Calculated properties

| formula | space group | case | functional | remark | result | measured |
|---|---|---|---|---|---|---|
| intermetallic MnRhHg$_2$ | Fm$\bar{3}$m | under 3 GPa | r²SCAN | - | density of states N(E) averaged over approximately E$_F$ ± 0.2 eV 0.552 states/eV per atom; average Fermi velocity 6.275 10⁵ m/s; spin polarization around the Fermi energy -18.38 %; largest atomic spin magnetic moment 4.137 μ_B | - |
| iron bismuth oxide FeBiO$_3$ | R3c | - | TPSS | not the ground state | density of states N(E) averaged over approximately E$_F$ ± 0.2 eV 0.555 states/eV per atom; spin polarization around the Fermi energy -60.18 %; largest atomic spin magnetic moment 2.880 μ_B | ordered moment 4.11 μB (rhombohedrally distorted perovskite, single crystal, for Fe) |
| TaW3Mo2 | Amm2 | - | r²SCAN | - | density of states N(E) averaged over approximately E$_F$ ± 0.2 eV 0.400 states/eV per atom | - |
| 3C-silver | - | - | WC | doubtful | density of states N(E) averaged over approximately E$_F$ ± 0.2 eV 0.259 states/eV per atom | - |
| lithium indium gallium arsenide Li$_4$In$_2$GaAs | R$\bar{3}$m | +1.6% strain applied along the [11$\bar{2}$0] axis | PBE | - | density of states N(E) averaged over approximately E$_F$ ± 0.2 eV 0.306 states/eV per atom; energy relative to the unstrained structure 0.559 meV atom⁻¹; uniaxial normal stress (compression negative) 0.495 GPa | - |
| NbWSe$_3$Te | P3m1 | (0001)-plane biaxial strain: +1.5% | PBE+D3(BJ) | - | density of states N(E) averaged over approximately E$_F$ ± 0.2 eV 0.595 states/eV per atom; energy relative to the unstrained structure 4.800 meV atom⁻¹; average in-plane normal stress (+ tensile, − compressive) 2.645 GPa | - |
| intermetallic NiZnSn$_8$ | C222 | - | PBEsol | - | density of states N(E) averaged over approximately E$_F$ ± 0.2 eV 0.498 states/eV per atom | - |
| tantalum niobium nitride TaNb$_3$N$_4$ | P$\bar{6}$m2 | +1.5% strain applied along the [0001] axis | PBEsol | - | density of states N(E) averaged over approximately E$_F$ ± 0.2 eV 0.080 states/eV per atom; energy relative to the unstrained structure 5.437 meV atom⁻¹; uniaxial normal stress (compression negative) 11.08 GPa | - |
| intermetallic Ti$_2$Mo$_3$Ni | P3m1 | under 5 GPa | revPBE | - | density of states N(E) averaged over approximately E$_F$ ± 0.2 eV 1.126 states/eV per atom | - |
| intermetallic WRu$_2$ | P$\bar{3}$m1 | - | LDA | - | density of states N(E) averaged over approximately E$_F$ ± 0.2 eV 0.908 states/eV per atom; average Fermi velocity 3.915 10⁵ m/s | - |
| BaCaNI | Pmm2 | - | PBEsol+D3(BJ) | - | density of states N(E) averaged over approximately E$_F$ ± 0.2 eV 0.115 states/eV per atom | - |
| In | P63/mmc | - | PBE | - | density of states N(E) averaged over approximately E$_F$ ± 0.2 eV 0.489 states/eV per atom; average Fermi velocity 11.11 10⁵ m/s | - |